First-principles data

| Formula | Symmetry | System | Theory | Ionisation energy [eV] | experiment |
|---|---|---|---|---|---|
| Ga3P2Sb(0 1 0) | Imm2 | 18.2 Å thick film | RPBE | 4.4 | - |
| AsIn3PSb(0 1 0) | Imm2 | 4.4 Å thick film | TPSS | 4.8 | - |
| chalcopyrite zinc tin diphosphide(1 1 0) | - | 4.0 Å thick film | PBEsol | 5.4 | ZnSnP2 (I-42d): ionisation energy 5.2 eV |
| ordered In0.6Al0.4As0.4Sb0.6(1 0 0) | Imm2 | 8.9 Å thick film | r2SCAN | 5.0 | - |
| MgSiO3 | C2/m | (001) surface, 16.5 Å film | revPBE | 5.8 | - |
| CsLiO4Te(1 0 0) | I-4 | 9.1 Å thick film | PBE+D3(BJ) | 6.7 | - |
| ditantalum pentoxide(0 1 0) | Cmmm | 13.0 Å thick film | PBEsol | 5.6 | - |
| GaS | R-3m | sheet, 2 layers | PBE+D3(BJ) | 6.0 | GaS (P63/mmc): ionisation energy 6.5 eV |